DFT results

## SrCo2P2 in I4/mmm
PET-OMat-S (machine-learned potential) results
cell volume per atom: 16.6 Å³/atom
observed: volume = 16.71 Å³/atom (diffraction)

## monoclinic Ag4CuNiSn2 in Pm, monoclinic, -3.6% biaxial strain in the (001) plane
GGA-PBE results
cell volume per atom: 17.4 Å³/atom